Simulation summary

UPt (Cmcm), +3.6% biaxial strain in the (001) plane by GGA-PBEsol (remark: doubtful: a label or description may not fit the structure that was computed) => largest local magnetic moment (spin contribution) 0.995 Bohr magnetons
OsHBr2Cl4 (C2/m), -3% biaxial strain in the (100) plane, other dimensions held by rev-vdW-DF2 => largest local magnetic moment (spin contribution) 1.819 Bohr magnetons, total energy per atom referenced to zero strain 6.375 meV atom⁻¹, ⟨σ∥⟩ (tension positive) -1.358 GPa
trigonal RbFeO₆I (P312, #149) by BLYP => largest local magnetic moment (spin contribution) 1.655 Bohr magnetons
Mn2Se3 (R-3) by HSEsol => largest local magnetic moment (spin contribution) 3.794 Bohr magnetons
monoclinic Sr₂UCu₂S₅ (C2/m, #12), +3% uniaxial strain along [001], other dimensions held by HSE => largest local magnetic moment (spin contribution) 1.882 Bohr magnetons
elpasolite Cs₂KCrF₆ by MS-B86bl => largest local magnetic moment (spin contribution) 2.866 Bohr magnetons
alpha-NiMoO₄ by r2SCAN+rVV10 => largest local magnetic moment (spin contribution) 1.656 Bohr magnetons [measured: ordered moment 1.62 μB (for Ni, 1.5 K, neutron powder diffraction)]
tetragonal CsRb₂MnO₄ (I4̄, #82), on the lattice of CsRb2ReO4 by PBEsol+SOC => largest local magnetic moment (spin contribution) 1.574 Bohr magnetons, maximum absolute site-resolved orbital moment m_orb 0.032 Bohr magnetons
NbCu3 (Pm-3m) by LDA (remark: doubtful) => largest local magnetic moment (spin contribution) 0.000 Bohr magnetons
tetragonal Li₂BaCrO₄ (I4̄2m, #121), spins 90° spiral by PBEsol+U => largest local magnetic moment (spin contribution) 1.537 Bohr magnetons, energy relative to the ferromagnetically initialized state -0.014 meV per Cr atom
orthorhombic C₆H₁₅Cl₃CuN₂O (Pna2₁, #33) by LDA (remark: doubtful: the run may have ended in a false, metastable or unconverged electronic or spin state) => largest local magnetic moment (spin contribution) 0.000 Bohr magnetons
trigonal PbMn₂Cl₆ (P3̄1m, #162), +2% uniaxial strain along [0001] by r2SCAN+SOC => largest local magnetic moment (spin contribution) 4.501 Bohr magnetons, maximum absolute site-resolved orbital moment m_orb 0.006 Bohr magnetons